tetragonal BaAg2Sn2 (I4/mmm)
functional: PET-MAD-S 1.6 (machine-learned potential)
mean atomic volume: 27.2 Å^3/atom
lab value: volume 26.26 Å³/atom (diffraction)

monoclinic CsRbK2Pd2Te4 (C2)
functional: r2SCAN
mean atomic volume: 35.3 Å^3/atom

SnPb2Ge2Si (Cm)
functional: r2SCAN
mean atomic volume: 29.8 Å^3/atom

tetragonal Zr2NbSb (P4/mmm)
functional: r2SCAN
mean atomic volume: 21.1 Å^3/atom